Computed values

crystal, symmetry, system, functional, theoretical smallest direct gap [eV], lab value
trigonal barium magnesium antimonide (BaMg2Sb2), P-3m1, -, GW (G0W0@LDA), 2.028, -
2H-WSSe, P63mc, -, B3PW91, 2.726, "WSSe (alloy, P63/mmc): optical gap = 1.77 eV (1 layer, micro-photoluminescence peak)"
cubic CaZrO3, -, same cell size and shape as SrZrO3, GW (G0W0@PBE), 5.186, -
orthorhombic copper cobalt titanium oxide (CuCoTiO4), Imma, under biaxial strain of -1% in the (001) plane, vdW-DF-C09, 0.568, -